DFT results

PBEsol+D3(BJ) predicts that NaLiS2 in P-3m1 has a volume of 18 Å³ per atom.
SevenNet-l3i5 (machine-learned potential) predicts that Ga2Al2AsP3 in Fmm2 ([010] axis strained uniaxially by -1%) has a volume of 21 Å³ per atom.
PBEsol gives Mn2PBr in R3m (remark: not the ground state) a volume of 24 Å³ per atom.
PBE gives LaMn4Cu in Amm2 a volume of 17 Å³ per atom.
PET-OMAD-S (machine-learned potential) predicts that alpha-Si3N4 (+0.75% (0001) biaxial strain) has a volume of 11 Å³ per atom. Experimentally, unstrained Si3N4 (P31c) has a volume of 10.49 Å³/atom (diffraction).
PBEsol gives Mo2NbN3 in P-6 ([0001] axis strained uniaxially by +0.75%) a volume of 11 Å³ per atom.
PBE predicts that Fe3Ni2 in C2/m has a volume of 11 Å³ per atom.
LAK gives tetragonal LaOCl in P4/nmm a volume of 20 Å³ per atom. Experimentally, it has a volume of 19.47 Å³/atom (293 K, diffraction).